First-principles data

BiLiCa (P4/nmm, no. 129)
functional: r2SCAN
lowest optical phonon at the zone centre (negative if imaginary): 59.45 cm⁻¹

CoAgCu2 (Pmm2), -1.6% uniaxial strain along [001]
functional: PBEsol
net moment: 0.39 μB per atom

CoW2Ge3Si3 (I4mm)
functional: PBEsol
calculated band gap: 0.00 eV

boron phosphide (BP), ultrathin sheet
functional: PBE
remark: without LO-TO splitting
top optical phonon: 957 cm⁻¹

SnZrBa2O6 (P4/mmm, no. 123)
functional: PBE
energy of formation: -2.74 eV per atom

HT-clinoenstatite magnesium metasilicate, +2% uniaxial strain along [001]
functional: rigid-ion Morse (force field)
volume: 11.1 Å³ per atom
experimental value: unstrained MgSiO3 (Pbca): volume = 10.41 Å³/atom (diffraction)

AlGa5P5As (Cm, no. 8), at 0.5 GPa
functional: LDA
volume: 20.1 Å³ per atom

rutile-type silicon dioxide, +2.4% uniaxial strain along [110]
functional: r2SCAN
volume: 7.9 Å³ per atom
experimental value: unstrained SiO2 (P42/mnm): volume = 7.76 Å³/atom (diffraction)

YScAs2 (P4/mmm)
functional: r2SCAN
density of states within about 0.2 eV of the Fermi level: 0.087 states/eV per atom

BST50 (BaSrTi2O6) (P4/mmm, no. 123)
functional: PBEsol
energy of formation: -3.21 eV per atom

AsTaF8 (Cmmm, no. 65)
functional: PBE
mean electron mass: 3.00 electron masses

ZrSn2 (Fddd)
functional: PET-OMAD-S (machine-learned potential)
volume: 22.1 Å³ per atom

Ti3Hf2N5 (R-3m, no. 166)
functional: MACE-MPA-0 (machine-learned potential)
volume: 10.5 Å³ per atom

Pb2Ba3 (P43212, no. 96)
functional: PBEsol
calculated smallest direct gap: 0.471 eV

InGaN2 (Pmc21), -0.75% uniaxial strain along [010]
functional: GFN1-xTB (tight binding)
remark: without LO-TO splitting
top optical phonon: 460 cm⁻¹

zirconium titanate (ZrTiO4) (I-4m2, no. 119), +1% biaxial strain in the (001) plane
functional: PBEsol+D3(BJ)-ATM
mean electron mass: 0.70 electron masses

Mn2PtPd5 (P4/mmm)
functional: LDA (VWN)
calculated band gap: 0.00 eV

alpha-Cs3Sb2Cl9 (P321), -2.25% biaxial strain in the (11-20) plane, other dimensions held
functional: PBE
mean distance to the nearest neighbour: 2.849 Å
shortest distance from Cs to its first shell of neighbours: 3.727 Å
longest distance from Cs to its first shell of neighbours: 4.006 Å

Ga2AlPtEu (Imm2, no. 44)
functional: optB86b-vdW+U
density of states at the Fermi level: 0.392 states/eV per atom
spin polarisation near the Fermi level: 4.59 %
largest spin moment on one atom: 6.705 μB

WHf2SiO8 (P3m1), at 8 GPa
functional: PBEsol
volume: 23.5 Å³ per atom

YGa2InN4 (P3m1, no. 156)
functional: PBEsol
energy of formation: -0.55 eV per atom

Fe2Li2TeO6 (C2/m, no. 12)
functional: PBE+U
lattice constant a: 5.366 Å
lattice constant b: 9.379 Å
lattice constant c: 5.258 Å
β of the conventional cell: 106.5 °

zinc-blende aluminum antimonide
functional: PBE
remark: without LO-TO splitting
top optical phonon: 305 cm⁻¹
experimental value: highest zone-centre phonon = 319 cm⁻¹ (infrared reststrahlen reflectivity)

Au2P3 (C2/m), at 4.5 GPa
functional: PBE
lattice constant a: 5.838 Å
lattice constant b: 14.45 Å
lattice constant c: 4.654 Å
density: 8.713 g/cm³
mean distance to the nearest neighbour: 2.250 Å
shortest distance from Au to its first shell of neighbours: 2.333 Å
experimental value: Au2P3 (C2/m): a = 5.863, b = 14.439, c = 4.674 Å (X-ray diffraction, on the paper's own axes)

CuAgIrRu (P3m1, no. 156)
functional: PBE
volume: 14.6 Å³ per atom

SnGeSi2O8 (Pmmm, no. 47), +2% biaxial strain in the (001) plane
functional: PBEsol
longest distance from Si to its first shell of neighbours: 1.927 Å
strain normal to the (001) plane: -0.580 %

AlBN2 (P-4m2, no. 115)
functional: PBE
remark: without LO-TO splitting
top optical phonon: 927 cm⁻¹

AlB2-type vanadium diboride, -3% biaxial strain in the (0001) plane
functional: BLYP
lowest optical phonon at the zone centre (negative if imaginary): 445.4 cm⁻¹

L12 MnPt3 (Pm-3m), spins ferromagnetic
functional: r2SCAN
calculated band gap: 0.00 eV

TaNbP2 (Pmma)
functional: PBE
volume: 16.2 Å³ per atom

VNbTa2C3 (R3m, no. 160), at 15 GPa
functional: PBEsol
change in volume: -4.857 %

GeSi7 (Cm)
functional: AM05
remark: doubtful: it includes the strain energy of another functional's geometry
energy of formation: 0.01 eV per atom